Computed values

CsTlHfF6 in P312, trigonal; HSE06; computed smallest valence-to-conduction band gap at the same k-point 6.419 eV
In2GaN3 in Cmc21, orthorhombic; HSEsol; computed smallest valence-to-conduction band gap at the same k-point 1.159 eV
NaAg2ScCl6 in R-3, rhombohedral, +2% uniaxial strain along [1-100], other dimensions held; HSE06 (remark: doubtful: the cell may not be fully relaxed); computed smallest valence-to-conduction band gap at the same k-point 4.766 eV; total energy per atom referenced to zero strain 1.120 meV/atom
ordered AlP0.4As0.6 in I-4m2, tetragonal; r2SCAN+D4; computed smallest valence-to-conduction band gap at the same k-point 1.871 eV
In5AlP4As2 in P3m1; WC; computed smallest valence-to-conduction band gap at the same k-point 0.168 eV
ordered BCl0.5Br2.5 in Pm, monoclinic, at 8 GPa; M06; computed smallest valence-to-conduction band gap at the same k-point 5.042 eV
KTl2InF4 in Pm, monoclinic; LC-ωPBE (remark: doubtful: the run may have ended in a false, metastable or unconverged electronic or spin state); computed smallest valence-to-conduction band gap at the same k-point 9.177 eV
BaHfSb2O8 in C2/m, monoclinic, on the lattice of BaHfAs2O8; HISS; computed smallest valence-to-conduction band gap at the same k-point 5.168 eV
rosiaite-type calcium metaantimonate, -1.5% biaxial strain in the (0001) plane; HSE06@PBE; computed smallest valence-to-conduction band gap at the same k-point 5.225 eV
CsCuC2 in P42/mmc, tetragonal, +0.75% uniaxial strain along [110]; PBEsol+D3; computed smallest valence-to-conduction band gap at the same k-point 1.621 eV
Ta2O5 in Cmmm, +2.4% biaxial strain in the (010) plane; HSE06; computed smallest valence-to-conduction band gap at the same k-point 3.858 eV; vs experiment: unstrained Ta2O5 (Amm2): band gap 4.0 eV (powder, diffuse reflectance)
VIrGe in F-43m, cubic; PBE0-1/3; computed smallest valence-to-conduction band gap at the same k-point 2.993 eV
alarsite (aluminum orthoarsenate), +0.75% biaxial strain in the (0001) plane; HSE06; computed smallest valence-to-conduction band gap at the same k-point 6.344 eV
RbCl (rubidium chloride) in R3m, rhombohedral; HSE06; computed smallest valence-to-conduction band gap at the same k-point 6.002 eV; vs experiment: RbCl (rocksalt, Fm-3m): band gap 8.2 eV (80 K, direct, Γ15(3/2)-Γ1 interband threshold, optical absorption)
ordered In0.6Al0.4As in I-4m2, tetragonal, on the lattice of In3Al2P5; PBEsol+D3(BJ); computed smallest valence-to-conduction band gap at the same k-point 0.847 eV
ordered In0.25Al0.75Sb in P3m1, trigonal; LDA; computed smallest valence-to-conduction band gap at the same k-point 0.618 eV